DFT results

With PET-OMat-S (machine-learned potential), we obtain for Ru2Co3Si10 in R-3m (remark: without LO-TO splitting) a highest phonon wavenumber at q = 0 (without LO–TO splitting) of 353 1/cm.
With PET-OMat-S (machine-learned potential), we obtain for hexagonal Ga1 N2 Sc3 in P6_3/mmc, no. 194 (remark: without LO-TO splitting) a highest phonon wavenumber at q = 0 (without LO–TO splitting) of 534 1/cm.
With r²SCAN, we obtain for cubic Hf1 O4 Si1 in F-43m, no. 216 (-1.2% axial strain in the [110] direction) (remark: without LO-TO splitting) a highest phonon wavenumber at q = 0 (without LO–TO splitting) of 1089 1/cm. Measurements on unstrained Hf1 O4 Si1 (I41/amd) find a highest zone-centre phonon of 1022 cm⁻¹ (powder, Raman spectroscopy).
With PET-OMat-S (machine-learned potential), we obtain for MnFe3Ni12 in P4/mmm (remark: without LO-TO splitting) a highest phonon wavenumber at q = 0 (without LO–TO splitting) of 283 1/cm.